* (0001)-oriented α-quartz GeO2 surface, 9.5 Å slab: rigid-ion Morse (force field) γ_surf 1.22 J m⁻²
* AlB2-type MgB2: DFT (PBE) ΔE_f -0.13 eV per atom [observed: formation enthalpy = -55.66 kJ/mol (calorimetry)]
* Pb4SnS2Se3 (space group R-3m): SevenNet-0 (machine-learned potential) ΔE_f -0.53 eV per atom
* W9Ga2Si16 (space group P1), dopant pair: middle: PET-MAD-S 1.6 (machine-learned potential) energy of the pair relative to the two isolated defects -0.032 eV
* ordered Ba0.75Sr0.25 (space group Fm-3m): DFT (PBE) (remark: doubtful: it includes the strain energy of another functional's geometry) ΔE_f 0.02 eV per atom
* (010)-oriented ordered TiSn0.5Ge0.5O4 surface (space group Immm), 9.8 Å slab: DFT (LDA) computed bandgap energy 0.95 eV
* InGa3Al2N6 (space group P-4m2), Sc-on-In substitution, substitution level 1/4: DFT (PBE) unit-cell edge length a 3.229 angstrom, c 13.77 angstrom, ⟨d_NN⟩ (dopant site, 4-fold coordination) 2.079 angstrom, lattice volume change on a per-atom basis -0.437 %
* RuAl, (110) surface slab, ≈12 Å thick, Al → Zr substitution at the outermost Al sites: DFT (LDA) E_vac − E_F 4.63 eV
* LiGaCl4 (space group C2/m): PBE+D3(BJ) mean layer spacing 5.766 angstrom
* ordered Mg0.75Zn0.25O (space group R-3m), neutral Mg monovacancy (site 1 of 2), cell size N_atoms = 32: DFT (PBE) mean radial displacement of the defect's first coordination shell (positive outward) 0.132 angstrom, max. displacement of host atoms 0.162 angstrom
* WReO6 (space group P4/mmm), vanadium-on-W substitution, substitution level 1/4: DFT (PBEsol) (remark: doubtful) electronic density of states near the Fermi level (within about 0.4 eV) 0.156 states/eV per atom
* ordered Zr0.5Ti0.5O2 (space group C2/m): DFT (PBEsol) cell volume per atom 12.7 Å3/atom
* (010)-oriented ordered Hf0.5Zr0.5O2 surface (space group P21/c), 7.3 Å slab: DFT (LDA) (remark: doubtful: it includes the strain energy of another functional's geometry) γ_surf 1.64 J m⁻²
* (110)-oriented zinc-blende BP surface (space group F-43m), 6.4 Å slab: LDA (VWN) computed smallest valence-to-conduction band gap at the same k-point 1.386 eV [observed: BP (F-43m): smallest direct gap = 4.25 eV (film, photo- and electroreflectance)]
* ordered AlP0.2As0.8 (space group R3m), S-on-P substitution, substitution level 1/4: RPBE (remark: doubtful: it includes the strain energy of another functional's geometry) substitution energy E_sub 0.63 eV
* ScInGa2O6 (space group R3): DFT (PBEsol) unit-cell edge length a 5.186 angstrom, c 14.01 angstrom
* Mo3Fe2CoB3 (space group Amm2): MACE-MPA-0 (machine-learned potential) Hill-averaged shear modulus G_H 119.6 GPa, polycrystalline Young's modulus (Hill) 315.3 GPa, highest Gamma-point phonon wavenumber of the calculated cell 507.0 cm-1, mixing enthalpy with respect to P-62m MoFeB and P-62m MoCoB -0.617 meV atom⁻¹, Poisson's ratio (Hill) 0.318, aggregate compressional wave velocity V_P 7.101 km s⁻¹
* Ag8SO3 (space group F-43m): DFT (LDA) cell volume per atom 18.7 Å3/atom
* rhombohedral MoS2: DFT (LDA) cell volume per atom 16.9 Å3/atom [observed: volume = 17.61 Å³/atom (diffraction)]
* (100)-oriented ZrVNi4 surface (space group C2/m), 15.5 Å slab: DFT (PBEsol) average distance from each atom to its closest neighbor 2.459 angstrom, distance between the top and bottom atomic planes of the slab 14.06 angstrom, minimum distance between any two atoms 2.404 angstrom
* ordered W0.75Mo0.25S1.25Se0.75 (space group Cm), P-on-S substitution (site 5 of 5), P doping level: 20%: PBE+D3(BJ) unit-cell edge length a 25.03 angstrom, lattice constant b 3.210 angstrom, c 5.547 angstrom, ⟨d_NN⟩ (dopant site, 3-fold coordination) 2.430 angstrom, lattice volume change on a per-atom basis -1.139 %
* LiFeN (space group P63mc): BLYP (remark: doubtful: it includes the strain energy of another functional's geometry) ΔE_f -0.45 eV per atom
* (11-20)-oriented ordered Si0.5Ge0.25Sn0.25 surface (space group P3m1), film thickness: 4.1 Å, termination: H: DFT (PBEsol) computed smallest valence-to-conduction band gap at the same k-point 2.837 eV
* ordered Mg0.5Zn0.5O (space group Cmmm), neutral Li in an interstitial position, 32-atom supercell, referenced to the pure elements: SevenNet-l3i5+D3(BJ) (machine-learned potential) E_f -0.51 eV
* (100)-oriented WMo5 surface (space group P2/m), 10.8 Å slab: DFT (LDA) electronic density of states near the Fermi level (within about 0.2 eV) 0.610 states/eV per atom
* rhombohedral CdTiO3: PET-OMat-S (machine-learned potential) cell volume per atom 12.3 Å3/atom [observed: volume = 11.85 Å³/atom (diffraction)]
* (001)-oriented ordered Hf0.5Ti0.5O2 surface (space group P21), 15.1 Å slab: PBEsol+U (remark: doubtful: it includes the strain energy of another functional's geometry) γ_surf 2.57 J m⁻²
* Ga2Al3As4Sb (space group R3m): PET-OMat-S (machine-learned potential) Hill-averaged shear modulus G_H 37.07 GPa, polycrystalline Young's modulus (Hill) 92.39 GPa, elastic stiffness c11 116.1 GPa, elastic stiffness c12 36.36 GPa, elastic stiffness c13 29.04 GPa, elastic stiffness c33 124.5 GPa
* CuSnO2 (space group P4mm), freestanding sheet, 1-layer: DFT (LDA) (remark: doubtful) cleavage energy 0.46 J m⁻²
* (11-20)-oriented TaHgS2 surface (space group R-3m), 6.6 Å slab: DFT (PBEsol) electronic density of states near the Fermi level (within about 0.2 eV) 0.412 states/eV per atom
* (010)-oriented B3SbAs2 surface (space group Imm2), 15.7 Å slab: DFT (PBEsol) (remark: doubtful) E_vac − E_F 4.80 eV
* (110)-oriented beta-Co surface, 12.2 Å slab: EAM (force field) γ_surf 2.60 J m⁻² [observed: Co (Fm-3m): mean surface energy = 1.95 J/m² (solid-vapour, near melting point)]